Computed values

formula, symmetry, case, theory, remark, result, measured
CaHe2TiF6, "Fm-3m, No. 225", keeping the CaHe2ZrF6 lattice, PBEsol, -, total (electronic + ionic) dielectric constant 10, -
ZnPtYLa, "Amm2, No. 38", -, PBEsol, -, Poisson's ratio (Hill) 0.372; longitudinal wave speed cL in a polycrystal 3.464 km s⁻¹; aggregate shear-wave velocity VS 1.564 km s⁻¹; Debye temperature ΘD from the average sound velocity 183.1 K, -
β-Si3N4, P63/m, +0.5% biaxial strain in the (0001) plane, GFN1-xTB (tight binding), -, E_strain 0.731 meV/atom; half-trace of the in-plane stress tensor (compression negative) 2.045 GPa, -
LuVO4, Cmcm, -, r2SCAN, -, average volume per atom 14 Å³ per atom, "LuVO4 (I41/amd): volume 12.80 Å³/atom (298 K, diffraction)"
ZrTiGe, "Ima2, No. 46", keeping the TiNbGe lattice, PBEsol, -, electrical resistivity at 300 K 23 micro-ohm cm, -
Mg3BN3, P63/mmc, -1.5% biaxial strain in the (0001) plane, r2SCAN, -, average volume per atom 12 Å³ per atom, unstrained Mg3BN3 (P63/mmc): volume 12.46 Å³/atom (diffraction)
Ca5SrSe6, "C2/m, No. 12", -, MS-B86bl, -, hole effective mass (harmonic mean over directions) 0.460 m0, -
LiO, "P4_2/mnm, No. 136", "+1.6% uniaxial deformation along [100], cell otherwise fixed", HSE06+BSE, -, Eb (lowest direct exciton) 3.848 eV; energy of the first bright exciton 4.931 eV, -
ZnGeP2, "P-4m2, No. 115", biaxially strained by +1% in the (001) plane, r2SCAN, -, strain along the (001) plane normal -0.895 %, -
NaKRbP, "F-43m, No. 216", -, PBEsol, -, lowest zone-center optical phonon frequency (negative if imaginary) 89.28 cm⁻¹; birefringence (ne − no) 0.000, -
Hg2CdSTe2, "C222, No. 21", -, SOGGA, -, E_f -0.1 eV/atom, -
La5ScO9, Cm, -, HSE06, -, density 6.138 g/cm^3; average nearest-neighbor distance 2.259 angstrom; unit-cell edge length a 13.60 angstrom; cell parameter along the b axis 3.964 angstrom; c-axis lattice parameter 9.325 angstrom; angle β between the conventional lattice vectors a and c 108.0 deg, -
CuCoBaP2, "I-4m2, No. 119", -, r2SCAN, -, density 5.729 g/cm^3; average nearest-neighbor distance 2.480 angstrom; unit-cell edge length a 3.906 angstrom; c-axis lattice parameter 12.23 angstrom; mean Cu-site bond distance (CN = 4) 2.259 angstrom, -
MgScZr2N, P4/mmm, -, r2SCAN, -, average volume per atom 18 Å³ per atom, -
Hf2ZrSSe5, "P3m1, No. 156", "-1.5% uniaxial deformation along [11-20], cell otherwise fixed", r²SCAN+rVV10, -, lowest zone-center optical phonon frequency (negative if imaginary) 18.44 cm⁻¹, -
CaAuSi, P4/nmm, on the lattice of CaRhSi, r2SCAN, -, basal-plane resistivity due to electron-phonon scattering at 300 K 38.21 micro-ohm cm; e-ph resistivity at 300 K (I ∥ c) 99.26 micro-ohm cm; λep 0.470; electron mean free path (EMFP) at 300 K 4.247 nm, -
AgNCO, Cmcm, -, r²SCAN+D3(BJ), doubtful, unit-cell edge length a 3.680 angstrom; shortest bond length from O to its first coordination sphere 1.230 angstrom; longest O–neighbour distance in the first coordination sphere 1.230 angstrom, "a = 3.88, b = 10.752, c = 5.804 Å (crystal structure redetermination, on the paper's own axes)"
PbSn2Si, "R3m, No. 160", -, MS1, -, computed band gap Eg 0.0 eV, -
ordered AuGaS1.5Se0.5, "R3m, No. 160", -, HSE06+D3(BJ), -, computed band gap Eg 0.0 eV, -
ordered CsSnBr2.5Cl0.5, "Pmc2_1, No. 26", -, r²SCAN+D3(BJ), -, electron effective mass m* 0.65 m0, -
YRh2PtB, P4/mmm, -, AM05, -, lowest zone-center optical phonon frequency (negative if imaginary) 80.29 cm⁻¹, -
tetragonal NbYO4, "I4_1/a, No. 88", -, PBE0, -, computed smallest direct gap 6.410 eV, "NbYO4 (C2/c): band gap 4.1 eV (powder, absorption edge and luminescence excitation)"
ThSrCl6, "R-3, No. 148", -, r2SCAN, without LO-TO splitting, highest Γ-point phonon frequency 302 cm⁻¹, -
CdP2, "I4_122, No. 98", -, B1WC, -, computed band gap Eg 1.5 eV, "CdP2 (P43212): band gap 2.02 eV (single crystal, 293 K)"